Compound	Symmetry	System	lab value	Functional	Result
chalcopyrite CuSe2Tl	-	(110) in-plane biaxial strain of -1.5%	unstrained CuSe2Tl (chalcopyrite, I-42d): a = 5.844, c = 11.65 Å (298 K, low-temperature form), density 7.11 g/cm³ (low-temperature form)	GGA-PBEsol	lattice constant a 5.845 Å; lattice constant c 11.61 Å; density 7.137 g/cm³; mean distance to the nearest neighbour 2.453 Å; shortest distance from Tl to its first shell of neighbours 2.693 Å; longest distance from Tl to its first shell of neighbours 2.703 Å
B5N2P3	Imm2, No. 44	(010) in-plane biaxial strain of +1%	-	GGA-PBE	lattice constant a 3.001 Å; lattice constant b 14.76 Å; lattice constant c 4.260 Å; density 3.080 g/cm³; mean distance to the nearest neighbour 1.730 Å; shortest distance from B to its first shell of neighbours 1.593 Å
CoNiPt2Si4	Pm, No. 6	(001) in-plane biaxial strain of +4.5%	-	GGA-PBE	lattice constant a 5.560 Å; lattice constant b 3.635 Å; lattice constant c 5.654 Å; density 9.010 g/cm³; mean distance to the nearest neighbour 2.353 Å; shortest distance from Pt to its first shell of neighbours 2.450 Å
PdRh	P4/mmm, No. 123	under uniaxial strain of -1.2% in the [110] direction	-	GGA-PBEsol	lattice constant a 2.702 Å; lattice constant c 3.824 Å; density 12.45 g/cm³; mean distance to the nearest neighbour 2.693 Å; shortest distance from Rh to its first shell of neighbours 2.693 Å; longest distance from Rh to its first shell of neighbours 2.713 Å
Bi2NbO6	Pbca, No. 61	at a pressure of 5 GPa	Bi2NbO6 (Pbca): a = 5.426, b = 16.656, c = 5.428 Å (295 K, diffraction, on the paper's own axes)	r²SCAN	lattice constant a 5.354 Å; lattice constant b 5.303 Å; lattice constant c 16.21 Å; density 8.759 g/cm³; mean distance to the nearest neighbour 2.083 Å; shortest distance from Bi to its first shell of neighbours 2.234 Å
BiGeSb3Te7	P3m1, No. 156	(0001) in-plane biaxial strain of +1%	-	rev-vdW-DF2	lattice constant a 4.368 Å; lattice constant c 23.48 Å; density 6.591 g/cm³; mean distance to the nearest neighbour 3.055 Å; shortest distance from Sb to its first shell of neighbours 3.038 Å; longest distance from Sb to its first shell of neighbours 3.206 Å
N11Si6Y3	P4bm, No. 100	under uniaxial strain of +2% in the [001] direction	-	GGA-PBE	lattice constant a 9.934 Å; lattice constant c 4.986 Å; density 3.978 g/cm³; mean distance to the nearest neighbour 1.826 Å; shortest distance from N to its first shell of neighbours 1.689 Å; longest distance from N to its first shell of neighbours 1.782 Å
S8Sn3Zr	-	two-dimensional structure, +1.5% in-plane uniaxial strain perpendicular to the shortest lattice vector	-	GGA-PBE	lattice constant a 3.674 Å; lattice constant b 13.05 Å; mean distance to the nearest neighbour 2.578 Å; height between the outermost atoms 2.979 Å; shortest distance from Zr to its first shell of neighbours 2.568 Å; longest distance from Zr to its first shell of neighbours 2.645 Å
SSe3Sn2	P-3m1, No. 164	-	-	r2SCAN+D3(BJ)	lattice constant a 3.785 Å; lattice constant c 24.59 Å; density 5.512 g/cm³; mean distance to the nearest neighbour 2.670 Å; shortest distance from S to its first shell of neighbours 2.609 Å; longest distance from S to its first shell of neighbours 2.609 Å
K2Hg2BiSb	P-6m2	at 1 GPa	-	GGA-PBEsol	lattice constant a 4.856 Å; lattice constant c 9.746 Å; density 6.759 g/cm³; mean distance to the nearest neighbour 3.094 Å; shortest distance from Sb to its first shell of neighbours 2.804 Å; longest distance from Sb to its first shell of neighbours 2.804 Å
Cd2AsCl	P3m1	+2% uniaxial strain along [0001]	-	GGA-PBEsol	lattice constant a 4.419 Å; lattice constant c 6.892 Å; density 4.776 g/cm³; mean distance to the nearest neighbour 2.606 Å; shortest distance from Cd to its first shell of neighbours 2.540 Å; longest distance from Cd to its first shell of neighbours 2.781 Å
YGaAl4N6	Cm	+3% biaxial strain in the (100) plane	-	GGA-PBEsol	lattice constant a 11.55 Å; lattice constant b 3.322 Å; lattice constant c 7.836 Å; density 4.024 g/cm³; mean distance to the nearest neighbour 1.931 Å; shortest distance from Ga to its first shell of neighbours 1.912 Å
Ge3Si3Ta10	Fmm2, No. 42	under uniaxial strain of +2% in the [001] direction	-	GGA-PBE	lattice constant a 5.150 Å; lattice constant b 14.15 Å; lattice constant c 14.57 Å; density 13.21 g/cm³; mean distance to the nearest neighbour 2.642 Å; shortest distance from Ta to its first shell of neighbours 2.569 Å
Ag13Mg3	P4mm, No. 99	(001) in-plane biaxial strain of -3%	-	GGA-PBEsol	lattice constant a 3.947 Å; lattice constant c 16.95 Å; density 9.278 g/cm³; mean distance to the nearest neighbour 2.791 Å; shortest distance from Mg to its first shell of neighbours 2.791 Å; longest distance from Mg to its first shell of neighbours 2.926 Å
CdGe4O10Zn	Amm2, No. 38	(001) in-plane biaxial strain of -0.8%	-	GGA-PBEsol	lattice constant a 10.02 Å; lattice constant b 3.547 Å; lattice constant c 10.11 Å; density 5.808 g/cm³; mean distance to the nearest neighbour 1.884 Å; shortest distance from Zn to its first shell of neighbours 1.948 Å
Pb4SSeTe2	R3m, No. 160	(0001) in-plane biaxial strain of +2%	-	DFT-LDA	lattice constant a 4.440 Å; lattice constant c 41.59 Å; density 8.386 g/cm³; mean distance to the nearest neighbour 3.067 Å; shortest distance from Se to its first shell of neighbours 3.041 Å; longest distance from Se to its first shell of neighbours 3.059 Å
Li2CaSiO4	P3121	+1.2% uniaxial strain along [0001]	-	GGA-PBEsol	lattice constant a 4.916 Å; lattice constant c 12.23 Å; density 2.842 g/cm³; mean distance to the nearest neighbour 1.803 Å; shortest distance from Li to its first shell of neighbours 1.887 Å; longest distance from Li to its first shell of neighbours 1.961 Å
Ho2Mn2Si7Sm	Amm2, No. 38	-	-	GGA-PBE	lattice constant a 4.137 Å; lattice constant b 4.069 Å; lattice constant c 24.65 Å
NbS2Se2W	Pm, No. 6	-	-	PBE+D3(BJ)	lattice constant a 5.678 Å; lattice constant b 3.282 Å; lattice constant c 12.42 Å; density 7.159 g/cm³; mean distance to the nearest neighbour 2.475 Å; β of the conventional cell 90.00 °
NbP	I41md, No. 109	-	a = 3.34, c = 11.408 Å (β), density 6.48 g/cm³ (β)	GGA-PBEsol	lattice constant a 3.319 Å; lattice constant c 11.29 Å; density 6.617 g/cm³; mean distance to the nearest neighbour 2.518 Å; shortest distance from P to its first shell of neighbours 2.518 Å; longest distance from P to its first shell of neighbours 2.524 Å
CaCdHg6S8	P-42m, No. 111	at a pressure of 2 GPa	-	GGA-PBE	lattice constant a 5.951 Å; lattice constant c 11.93 Å; density 6.340 g/cm³; mean distance to the nearest neighbour 2.566 Å; shortest distance from Ca to its first shell of neighbours 2.683 Å; longest distance from Ca to its first shell of neighbours 2.683 Å
AsGaInSb	R3m, No. 160	-	-	GGA-PBE	lattice constant a 4.388 Å; lattice constant c 21.47 Å; density 5.305 g/cm³; mean distance to the nearest neighbour 2.590 Å
CaCu2O4	I41/a, No. 88	(001) in-plane biaxial strain of -4.5%	-	r²SCAN	lattice constant a 5.460 Å; lattice constant c 9.650 Å; density 5.338 g/cm³; mean distance to the nearest neighbour 1.897 Å; shortest distance from Ca to its first shell of neighbours 2.361 Å; longest distance from Ca to its first shell of neighbours 2.396 Å
V2Se8I	I422	+1.5% uniaxial strain along [110]	-	GGA-PBE	lattice constant a 9.816 Å; lattice constant c 12.53 Å; density 4.734 g/cm³; mean distance to the nearest neighbour 2.484 Å; shortest distance from Se to its first shell of neighbours 2.360 Å; longest distance from Se to its first shell of neighbours 2.638 Å
BrCaSb	Fmmm, No. 69	-	-	GGA-PBE	lattice constant a 6.954 Å; lattice constant b 8.991 Å; lattice constant c 11.51 Å; density 4.463 g/cm³; mean distance to the nearest neighbour 2.939 Å
V3Cr3B	Fd-3m	-	-	GGA-PBE	lattice constant a 11.04 Å
VSnS4	-	sheet, +1% uniaxial strain in its plane, at right angles to a shortest lattice vector	-	GGA-PBEsol	lattice constant a 3.390 Å; lattice constant b 6.284 Å; mean distance to the nearest neighbour 2.398 Å; height between the outermost atoms 2.855 Å; shortest distance from S to its first shell of neighbours 2.360 Å; longest distance from S to its first shell of neighbours 2.595 Å
CuO	P63/mmc, No. 194	at a pressure of 3 GPa	CuO (tenorite, C2/c) at ambient pressure: density 6450 kg/m³	PBE+D3(BJ)	lattice constant a 3.199 Å; lattice constant c 16.00 Å; density 5.592 g/cm³; mean distance to the nearest neighbour 1.847 Å; shortest distance from Cu to its first shell of neighbours 1.847 Å; longest distance from Cu to its first shell of neighbours 1.848 Å
GaInSSe	-	two-dimensional structure	-	DFT-LDA	lattice constant a 3.732 Å; mean distance to the nearest neighbour 2.473 Å; height between the outermost atoms 4.972 Å
PbSeSnTe	P4/mmm, No. 123	(001) in-plane biaxial strain of -1%	-	GGA-PBEsol	lattice constant a 4.360 Å; lattice constant c 6.203 Å; density 7.497 g/cm³; mean distance to the nearest neighbour 3.083 Å; shortest distance from Sn to its first shell of neighbours 3.083 Å; longest distance from Sn to its first shell of neighbours 3.102 Å
BrOV	-	two-dimensional structure	-	GGA-PBEsol	lattice constant a 3.363 Å; lattice constant b 3.835 Å; mean distance to the nearest neighbour 2.130 Å; height between the outermost atoms 5.237 Å
Al5Ni3	P4/mmm, No. 123	(001) in-plane biaxial strain of -2%	-	GGA-PBEsol	lattice constant a 3.761 Å; lattice constant c 7.110 Å; density 5.133 g/cm³; mean distance to the nearest neighbour 2.529 Å; shortest distance from Al to its first shell of neighbours 2.485 Å; longest distance from Al to its first shell of neighbours 2.695 Å